Simulation summary

orthorhombic lithium aluminum selenide (Pna2_1) | r²SCAN | volume 23.3 A^3/atom
orthorhombic Sr4(CN2)N2 (Pnma) | r²SCAN | volume 18.8 A^3/atom; vs lab value: volume 18.72 Å³/atom (150 K, diffraction)
tetragonal lutetium titanium silicide LuTiSi (P4/nmm) | r²SCAN | volume 19.4 A^3/atom
orthorhombic scandium rhodium silicide ScRh3Si2 (Imma) | r²SCAN | volume 15.2 A^3/atom
NbMnGe (P-62m) | r²SCAN | volume 15.4 A^3/atom; vs lab value: volume 14.94 Å³/atom (diffraction)
rhombohedral hafnium bromide HfBr (R-3m) | r²SCAN+rVV10 | volume 24.1 A^3/atom
HgGaSbTe (R3m) | HSE06+D3 | volume 30.3 A^3/atom
tetragonal calcium vanadium tin oxide Ca47VSn16O16 (I4/mmm) | r²SCAN | volume 22.2 A^3/atom
tetragonal ordered CdTe0.5Se0.25S0.25 (I-42m) | r²SCAN+rVV10 | volume 30.5 A^3/atom
Ta2PtSe6 (P-31m) | r²SCAN+D4 | volume 23.3 A^3/atom
rhombohedral sodium scandium molybdenum oxide Na9ScMo6O24 (R-3) | r²SCAN | volume 15.4 A^3/atom; vs lab value: volume 15.60 Å³/atom (295 K, diffraction)
tetragonal silver beryllium tin selenide Ag2BeSnSe4 (I-4) | r²SCAN | volume 24.5 A^3/atom